r²SCAN gives trigonal NaLiNb₂Te₄ (space group P3̄m1, no. 164) an elastic constant C13 of 30.11 GPa, an elastic constant C33 of 82.40 GPa, an elastic constant C44 of 31.76 GPa, a Poisson's ratio (Hill average) of 0.235, a longitudinal speed of sound in a polycrystal of 3.956 km/s and a transverse speed of sound in a polycrystal of 2.329 km/s.
r²SCAN predicts that Rb2PdS2 (space group Cmc21) (remark: doubtful) has a hole mass (harmonic mean over directions) of 1.512 m_e.
r²SCAN predicts that Zn4N2Se (space group Cmcm) has a volume of 13.1 Å³ per atom.
r²SCAN predicts that triclinic CuAg₃Zn₂Si₂S₈ (space group P1, no. 1) (-1% [010] uniaxial strain) has an electron effective mass of 0.23 electron masses.
PBEsol+DMFT gives orthorhombic Ru₄Co₂PdNi (space group Amm2, no. 38) a largest lasting moment of a d shell in the paramagnet of 0.739 μB, a largest instantaneous moment of a d shell of 1.640 μB and a mass enhancement of the quasiparticles of 1.721.
PET-OMat-S (machine-learned potential) gives In4Al2NAs5 (space group P3m1) a formation energy of -0.22 eV per atom.
GGA-PBEsol predicts that cubic MoMnFeGa (space group P4̄3m, no. 215) (remark: without LO-TO splitting) has a highest zone-center phonon of 310 cm⁻¹.
SCAN gives 4H(b)-tantalum(IV) selenide (-2.4% [112̄0] uniaxial strain) a density of states within about 0.4 eV of the Fermi level of 0.520 states/eV per atom.
r²SCAN predicts that trigonal WMo₂TiSe₈ (space group P3m1, no. 156) (+2.4% [112̄0] uniaxial strain) has a density of states within about 0.4 eV of the Fermi level of 0.148 states/eV per atom.
r²SCAN predicts that a sheet of HfSn₂S₆ (under an in-plane biaxial strain of +4.8%) has a mean distance to the nearest neighbour of 2.601 Å, a height between the outermost atoms of 2.789 Å, a shortest distance from Sn to its first shell of neighbours of 2.609 Å and a longest distance from Sn to its first shell of neighbours of 2.642 Å.
PET-OMat-S (machine-learned potential) gives hexagonal Zr₃Ti₃Sn₂Ge (space group P6̄2m, no. 189) (remark: without LO-TO splitting) a highest zone-center phonon of 299 cm⁻¹.
GGA-PBEsol gives Pd4Ag2AlZn (space group P4/mmm) a bulk modulus of 160 GPa.
MEAM (force field) gives Co7Pd (space group P-6m2) (+0.5% biaxial strain in the (10-10) plane) a volume of 11.9 Å³ per atom.
GGA-PBEsol gives MnFe8Pd2Ni (space group Pmm2) (remark: doubtful) a volume of 11.6 Å³ per atom.
r²SCAN predicts that UBC (space group Cmcm) (+1.6% biaxial strain in the (001) plane) has a volume of 12.0 Å³ per atom.
r²SCAN predicts that monoclinic Ta₂Nb₄As₃N₃ (space group Cm, no. 8) has a computed band gap of 0.00 eV.
GGA-PBEsol gives triclinic CaGaAlSe₃Te (space group P1, no. 1) (remark: doubtful) a hole mass (harmonic mean over directions) of 0.899 m_e.
BEEF-vdW predicts that rhombohedral Ru₂Ag₂Co (space group R3m, no. 160) has a density of states within about 0.2 eV of the Fermi level of 0.940 states/eV per atom, a spin polarisation near the Fermi level of -10.27 % and a largest spin moment on one atom of 1.565 μB.
r²SCAN gives Na2Hg2CaBi2 (space group R-3m) (+2% biaxial strain in the (0001) plane) (remark: doubtful) an energy relative to the unstrained cell of 4.819 meV/atom.
GGA-PBEsol gives FeTe (space group Cmcm) (on the lattice of VTe) a magnetic moment of 0.00 μB per atom.
r²SCAN gives β-CuCNS (space group R3m) (-2% biaxial strain in the (10-10) plane) an energy relative to the unstrained cell of 6.158 meV/atom and a mean in-plane stress, positive in tension of -2.732 GPa.
mBEEF predicts that tetragonal NbCo₆Mo (space group P4/mmm, no. 123) has a density of states within about 0.2 eV of the Fermi level of 0.749 states/eV per atom, a spin polarisation near the Fermi level of -44.57 % and a largest spin moment on one atom of 1.677 μB.
r²SCAN gives rhombohedral RbSmO₂ (space group R3̄m, no. 166) (-1.5% [0001] uniaxial strain) a magnetic moment of 1.25 μB per atom.
r²SCAN predicts that orthorhombic Hf₂TiN (space group Cmmm, no. 65) (constrained to the Hf₂ZrN lattice) has a mean distance to the nearest neighbour of 2.231 Å and a mean distance from the Ti site to its 2 nearest neighbours of 2.430 Å.
r²SCAN gives Zr4MoGa (space group P4/mcc) a density of 7.104 g/cm³, a mean distance to the nearest neighbour of 2.816 Å, a lattice constant a of 6.799 Å, a lattice constant c of 5.365 Å and a mean distance from the Zr site to its 15 nearest neighbours of 3.285 Å.
M11 gives monoclinic stannic fluoride (space group C2/c, no. 15) a computed band gap of 11.35 eV.
DFT-LDA gives tetragonal V₃As₂ (space group P4/m, no. 83) (remark: doubtful: it includes the strain energy of another functional's geometry) a formation energy of -0.47 eV per atom.
r²SCAN predicts that tetragonal TiRh₄In₃ (space group I4/mmm, no. 139) has a formation energy of -0.64 eV per atom.
GGA-PBEsol gives Rb2LiAuH6 (space group I4/mmm) a volume of 15.3 Å³ per atom.
r²SCAN gives monoclinic Cd₃Zn₂Se₃Te₂ (space group Cm, no. 8) ([100] axis strained by -2.25%, remaining dimensions unchanged) a mean distance to the nearest neighbour of 2.552 Å, a shortest distance from Se to its first shell of neighbours of 2.437 Å and a longest distance from Se to its first shell of neighbours of 2.666 Å.
r²SCAN predicts that orthorhombic TiW₂Al₆ (space group C222, no. 21) (P = 3 GPa) has a lattice constant a of 4.849 Å, a lattice constant b of 8.374 Å, a lattice constant c of 6.769 Å, a density of 6.976 g/cm³, a mean distance to the nearest neighbour of 2.610 Å and a shortest distance from Ti to its first shell of neighbours of 2.697 Å.
GGA-PBEsol predicts that wurtzstannite copper zinc tin sulphide has a formation energy of -0.48 eV per atom. Experiment gives Cu2ZnSnS4 (I-4) a formation enthalpy of -467.6 kJ/mol.